Calculated properties

Compound; Symmetry; Case; Theory; Remark; Result; measured
SrCaTe4; P4/nbm; +1.6% [110] uniaxial strain, lateral dimensions fixed; DFT-r2SCAN; -; "strain energy 2.452 meV/atom; axial stress under uniaxial loading (tensile positive) 1.507 GPa"; -
half-Heusler ScNiSb; -; -; SevenNet-0 (machine-learned potential); -; average volume per atom 19.1 A^3/atom; -
ScNbO4; P-4m2; -; DFT-PBEsol; -; hole effective mass (harmonic mean over directions) 1.265 mₑ; -
Pb4TaNbO9; P3c1; -; TPSS; doubtful: it includes the strain energy of another functional's geometry; E_form -1.88 eV/atom; -
URuIn5; P4/mmm; -; DFT-PBEsol; not the ground state; lowest zone-centre optic mode frequency (negative when imaginary) 77.46 cm^-1; -
BiSb3S3; R-3m; biaxially strained by -2% in the (0001) plane; DFT-r2SCAN; -; average DOS within approximately ±0.4 eV of the Fermi level 0.087 states/eV per atom; -
KInSe2; I-42d; -; DD-r2SCANH; -; calculated direct gap E_g,dir 2.953 eV; KInSe2 (C2/c): band gap 2.71 eV (film, UV/visible spectroscopy)
NbCo4Mo5; P4/mmm; keeping the NbW4Mo5 lattice; GAM; -; "average DOS within approximately ±0.2 eV of the Fermi level 1.017 states/eV per atom; spin polarization near E_F 5.88 %; maximum site-projected spin moment 1.960 μB"; -
Pt3Au8; C2/m; -; LAK; doubtful: it includes the strain energy of another functional's geometry; E_form 0.08 eV/atom; -
MnTiCl6; R-3; -; DFT-PBEsol; without LO-TO splitting; highest optical phonon frequency at Γ 320 cm^-1; -
InGaS3; P6_1; -; DFT-PBEsol; doubtful: two programs disagree under PBEsol; hole effective mass (harmonic mean over directions) 4.575 mₑ; -
Ba2SrBr6; P-62m; -; AM05; doubtful: it includes the strain energy of another functional's geometry; E_form -2.23 eV/atom; -